{"formula": "CoNiSi₄", "sg": "R-3m, No. 166", "xc": "DFT (PBE)", "E_form [eV per atom]": -0.4}
{"formula": "DyNi2As4", "sg": "Fddd", "xc": "DFT (PBE)", "E_form [eV per atom]": -0.4}
{"formula": "beta-Si₃N₄", "expt.": "formation enthalpy = -828 kJ/mol (powder, 298.15 K, fluorine combustion calorimetry)", "xc": "PET-MAD-S 1.6 (machine-learned potential)", "E_form [eV per atom]": -1.3}
{"formula": "KWO₃", "sg": "Pm-3m, No. 221", "xc": "r²SCAN+D3(BJ)", "E_form [eV per atom]": -2.4}
{"formula": "TiPt₂NiSi₄", "sg": "Pm, No. 6", "xc": "PET-OMat-S (machine-learned potential)", "E_form [eV per atom]": -0.5}
{"formula": "ordered Cd₀.₅Zn₀.₅Se₀.₅Te₀.₅", "sg": "P3m1, No. 156", "xc": "DFT (PBEsol)", "E_form [eV per atom]": -0.4}
{"formula": "ordered Sn₀.₅Ge₀.₅Sb₂S₄", "sg": "C2/m, No. 12", "xc": "rVV10", "E_form [eV per atom]": -0.4}
{"formula": "Ti₂CSn MAX phase", "xc": "PET-OMAD-S (machine-learned potential)", "E_form [eV per atom]": -0.8}